{"formula": "Ag2ZnO4", "sg": "Fd-3m", "xc": "DFT-PBEsol", "volume [Å³/atom]": 12.3}
{"formula": "CdGaSbSe", "sg": "R3m, #160", "xc": "DFT-PBEsol", "remark": "doubtful: the gap is so narrow that the bands may be inverted", "hole mass (harmonic mean over directions) [m_e]": 0.050}
{"formula": "Zr2Co3Ni", "sg": "R-3m", "xc": "rVV10", "calculated band gap [eV]": 0.00}
{"formula": "Sr₃CaMg₄O₈", "sg": "Pm, #6", "xc": "DFT-r2SCAN", "calculated band gap [eV]": 3.80}
{"formula": "TaNi₃Si₂", "sg": "C2/m, #12", "xc": "HISS", "density of states within about 0.4 eV of the Fermi level [states/eV per atom]": 0.347}
{"formula": "Li₂PbSnO₄", "sg": "P6̄m2, #187", "xc": "MACE-MPA-0 (machine-learned potential)", "remark": "without LO-TO splitting", "highest zone-center phonon [cm-1]": 574}
{"formula": "4H-tin disulfide", "case": "at 6 GPa", "xc": "DD-RSH-CAM", "calculated band gap [eV]": 1.71, "experimental value": "SnS2 (4-layer polytype, P63mc) at ambient pressure: band gap = 2.22 eV (optical absorption)"}
{"formula": "BeZn3SeTe3", "sg": "Amm2", "xc": "HSE12s", "calculated band gap [eV]": 2.28}